Computed values

InAg₂Au (P3m1, No. 156) (+1.2% (11-20) biaxial strain) was studied in PET-OMat-S (machine-learned potential), where its volume equals 19.7 Å³/atom.
Experiment gives unstrained YSi2 (P6/mmm) a volume of 17.71 Å³/atom (diffraction). AlB2-type YSi₂ (+2% (0001) biaxial strain) was studied in DFT (LDA), where its volume equals 18.5 Å³/atom.